DFT results

V6AlSb in Pm-3, cubic, (111) plane strained biaxially by -3%
functional: PBE
volume per atom: 14 Å³/atom

Ba2ZrSnO6 in Fm-3m, cubic, uniaxial strain ∥ [111]: +1.5%, transverse dimensions constant
functional: PET-OMAD-S (machine-learned potential)
strain energy: 2.586 meV atom⁻¹
σ (uniaxial, tension positive): 3.812 GPa

In2Al5 in C2/m, monoclinic, (100) plane strained biaxially by -1%
functional: LDA
longest Al bond length in the first coordination shell: 3.169 Å
out-of-plane strain normal to (100): 1.108 %

PtBi2 in Pa-3, on the lattice of PtSb2
functional: r2SCAN
DOS within ~0.4 eV of EF: 0.235 states/eV per atom

beta-tin monosulfide in Cmcm, orthorhombic
functional: LDA
volume per atom: 22 Å³/atom
expt.: SnS (Pnma): volume 24.19 Å³/atom (diffraction)

MgSiN2 (magnesium silicon nitride) in R3m, rhombohedral, (0001) plane strained biaxially by +3%
functional: PBE
average electron effective mass: 0.23 m₀

spinel Y2CdS4 in Fd-3m, +1.5% biaxial strain in the (001) plane
functional: PBEsol
remark: doubtful
ε∞ (isotropic average): 6.441
long-wavelength index of refraction (isotropic average): 2.538

wurtzite indium phosphide, ε_[0001] = +1%, uniaxial
functional: r2SCAN
remark: doubtful
ε∞ (isotropic average): 9.429
expt.: unstrained InP (zincblende, F-43m): electronic permittivity 9.61 (from oscillator fit, infrared reflectance)